Formula, Symmetry, System, Functional, Remark, Result, expt.
In4GaAs5, Imm2, on the lattice of In4GaP5, DFT-PBEsol, -, average nearest-neighbor distance 2.473 Å; avg. NN distance at the As site (4 neighbors) 2.509 Å, -
Sb2Te3, -, "isolated sheet, biaxially strained in plane by -0.5%", DFT-PBE, without LO-TO splitting, highest-frequency Γ mode without LO–TO splitting 172 cm^-1, -
SiC, P3m1, -, MACE-MPA-0 (machine-learned potential), doubtful: it relaxed to a cell whose proportions differ from the given one's by over 8%, atomic volume 10.6 Å^3/atom, "SiC (24-layer polytype, R3m): volume 10.37 Å³/atom (diffraction)"
perovskite-type YRh3B, Pm-3m, -, DFT-PBEsol, -, DOS near E_F (about ±0.2 eV) 0.683 states/eV per atom, -
NbWMo2S5Se3, -, isolated sheet, DFT-PBE, -, unit-cell edge length a 3.286 Å; cell length b 11.37 Å; average nearest-neighbor distance 2.451 Å; thickness excluding van der Waals radii 3.474 Å; smallest first-neighbour distance of molybdenum 2.416 Å; longest center-to-vertex distance in the Mo coordination polyhedron 2.563 Å, -
Fe5Co6Pt2Cu, P4mm, -, DFT-PBEsol, doubtful, unit-cell parameter c 20.66 Å, -
MgBi2TiS6, R3, -, DFT-PBEsol, -, calculated minimum vertical band gap 0.894 eV, -
rhombohedral LaAlO3, R-3c, uniaxially strained by +3% along [0001], vdW-DF, -, calculated minimum vertical band gap 3.920 eV, "unstrained LaAlO3 (perovskite, R-3c): band gap 5.6 eV"
beta-CuCl, -, -, DFT-PBEsol, -, calculated E_gap 0.59 eV, CuCl (F-43m): band gap 3.4 eV
CaY2CrO6, R-3, "(0001) biaxial strain, ε = -1%", DFT-PBEsol, -, DOS near E_F (about ±0.2 eV) 0.560 states/eV per atom; electron spin polarization in an energy window around E_F 100 %; maximum local spin moment 1.854 μB; elastic strain energy 2.964 meV per atom; direction-averaged in-plane stress σ_ip (positive for tension) -3.619 GPa, -
ScYAl2O6, P-3m1, under 10 GPa pressure, GLLB-SC, -, electron effective mass 0.48 mₑ, -
NaVO2, R-3m, "(001) biaxial strain, ε = +1.5%", DFT-PBEsol, not the ground state, softest optical mode frequency at q = 0 (negative if unstable) 185.2 cm^-1, -